* geversite (platinum diantimonide): DFT-PBE volume 23.4 Å³ per atom [measured: volume 22.28 Å³/atom (diffraction)]
* scandium indium gallium nitride Sc<sub>2</sub>In<sub>2</sub>GaN<sub>5</sub> (space group R3m), +1% biaxial strain in the (0001) plane, other dimensions held: MACE-MPA-0 (machine-learned potential) energy relative to the unstrained cell 3.177 meV/atom, mean in-plane stress, positive in tension 4.212 GPa
* MoSiC2 (space group P3m1), P3m1 order with 38% unlike pairs: DFT-PBE volume 11.7 Å³ per atom
* tantalum niobium carbide Ta<sub>3</sub>NbC<sub>4</sub> (space group Pmmm): DFT-PBEsol density of states within about 0.4 eV of the Fermi level 0.318 states/eV per atom, energy relative to the I4/mmm order -0.527 meV/atom